Simulation summary

We ran rev-vdW-DF2 on KPtSc2Te6 (R-3m) and found that its net magnetic moment μ is 0.00 μB/atom.
When Na3PaTe4 (Cmmm) is calculated with r²SCAN+rVV10, the lowest optical phonon frequency ω_opt(Γ) is 50 cm-1 and the highest zone-centre phonon wavenumber with the longitudinal-optical (LO) correction is 201 cm-1.
When KLaO2 (R-3m) is calculated with r²SCAN, averaged at 300 K, the average hole effective mass is 3.15 m_0.
When NiTe6Y2 (Amm2) is calculated with r²SCAN+rVV10, from the optical spectrum, the Drude plasma energy ħω_p is 5.86 eV.
We ran Boltzmann equation in PET-MAD, on a structure that the potential relaxed and DFT didn't on B2PdS4 (I4/m) (temperature: 300) and found that its orientationally averaged κ_ph at T = 300 K from the BTE with MLIP force constants is 39.22 W/m-K, its largest eigenvalue of the κ_l tensor at 300 K (MLIP + BTE) is 49.62 W/m-K, its Boltzmann-transport lattice thermal conductivity κ_l along the poorest-conducting direction at 300 K from a machine-learned force field is 34.01 W/m-K, its MLIP-based Boltzmann-transport lattice thermal conductivity anisotropy (highest/lowest direction) at 300 K is 1.46, its κ_L,avg (300 K, isotopically pure, BTE, MLIP) is 42.16 W/m-K and its average fractional linewidth Γ/ω at T = 300 K from the phonon BTE with an ML potential is 0.4 %.
We ran r²SCAN, from the optical spectrum on CSe2Ta2 (P-3m1) and found that its Drude plasma energy ħω_p is 3.24 eV.
When AgAuF2 (I-42d) is calculated with r2SCAN, the net magnetic moment μ is 0.00 μB/atom.
When H4N2TeZn (P21) is calculated with HSE06, the calculated minimum direct band gap is 3.37 eV.
We ran r²SCAN+rVV10 on TlSeCN (Pbcm) and found that its enthalpy of formation is 0.10 eV per atom.
We ran r2SCAN on CaO4Rh2 (Pmmn) and found that its net magnetic moment μ is 0.00 μB/atom.
We ran r²SCAN+rVV10 on austinite (AsCaHO5Zn) and found that its volume per atom is 11.0 Å³/atom. In the lab, AsCaHO5Zn (P212121) shows a volume of 11.19 Å³/atom (diffraction).
When O3-NaRhO2 (R-3m) (temperature: 300, grain: 20) is calculated with r2SCAN, the largest eigenvalue of κ_lat (r2SCAN, phonon BTE, T = 300 K) is 54.22 W/m-K, the κ_L (avg., isotopically pure, 300 K, r2SCAN-BTE) is 39.22 W/m-K, the r2SCAN BTE 4ph share of heat-carrying phonon scattering at T = 300 K is 13 % and the MFP below which phonons contribute 50% of κ_lat at 300 K (r²SCAN, BTE) is 72.2 nm.